First-principles data

We ran DFT-HSE06 on Ag5Pt (Cmmm, orthorhombic) and found that its volume is 17.1 Å^3/atom.
We ran MACE-MPA-0 (machine-learned potential) on Mg2PN3 (Cmc21) (+1% uniaxial strain along [001]) and found that its volume is 11.1 Å^3/atom. When unstrained Mg2PN3 (Cmc21) is measured, the volume is 10.87 Å³/atom (diffraction).
We ran PET-OMAD-S (machine-learned potential) on CaMoSe4 (I4_1/a, tetragonal) and found that its volume is 26.3 Å^3/atom.
When Heusler ZrRu2Sn is calculated with DFT-PBEsol, the volume is 16.4 Å^3/atom.
We ran DFT-r2SCAN on Cu2Co2PtNi (P4/mmm, tetragonal) ((001)-plane biaxial strain: +1%) and found that its volume is 12.0 Å^3/atom.
When CdHg2ZnTeS3 (Amm2, orthorhombic) is calculated with DFT-PBEsol, the volume is 25.7 Å^3/atom.
We ran optB88-vdW on AuSn2In (I-4m2, tetragonal) and found that its volume is 24.8 Å^3/atom.
We ran LAK on SrCaAsI (R3m) and found that its volume is 34.5 Å^3/atom.
When CaAg2Sn2 (Fmmm, orthorhombic) is calculated with DFT-HSE06, the volume is 24.7 Å^3/atom.
We ran DFT (LDA) on Ti2Ir2NiCuAl2 (P-4m2, tetragonal) and found that its volume is 13.3 Å^3/atom.
When Sr2AgCuO4 (C2/m, monoclinic) is calculated with DFT-PBEsol, the volume is 14.3 Å^3/atom.
We ran DFT-HSE06 on ZnLi3 (Pm-3m) and found that its volume is 17.0 Å^3/atom.
We ran HSE12s on NbCoGa2 (P4/mmm, tetragonal) (-3% [100] uniaxial strain) (remark: doubtful) and found that its volume is 14.6 Å^3/atom.
We ran SevenNet-l3i5+D3(BJ) (machine-learned potential) on Sr2HfS4 (Pbam, orthorhombic) and found that its volume is 24.4 Å^3/atom.
When MgV2F6 (C2/m, monoclinic) is calculated with r2SCAN+D3(BJ) (remark: not the ground state), the volume is 12.1 Å^3/atom.
We ran DFT-r2SCAN on Nb5Hf (C2/m, monoclinic) (-1% [100] uniaxial strain) and found that its volume is 18.6 Å^3/atom.
When Ta2Nb2Ru (I4/mmm, tetragonal) is calculated with DFT-PBEsol, the volume is 16.6 Å^3/atom.
We ran MACE-MPA-0 (machine-learned potential) on Zr3Hf2NbN6 (P3m1, trigonal) and found that its volume is 11.8 Å^3/atom.
When Sr2ZnCuO4 (Amm2, orthorhombic) is calculated with DFT-PBEsol, the volume is 13.4 Å^3/atom.
When ordered Si0.5Ge0.125Sn0.375 (Cmm2, orthorhombic) is calculated with DFT-PBEsol, the volume is 25.3 Å^3/atom.
When Cu2Ag2In (Cm, monoclinic) is calculated with r2SCAN+D4, the volume is 15.5 Å^3/atom.
When CuCl3 (C2/m) (-2.4% uniaxial strain along [001]) is calculated with r2SCAN+D3(BJ), the volume is 21.3 Å^3/atom.
When MgLaPd2 (P4/mmm, tetragonal) is calculated with r2SCAN+SOC, the volume is 20.2 Å^3/atom.
When Sr2Ca2SbBiO (I4mm, tetragonal) (+2% [001] uniaxial strain) is calculated with DFT-r2SCAN, the volume is 28.6 Å^3/atom.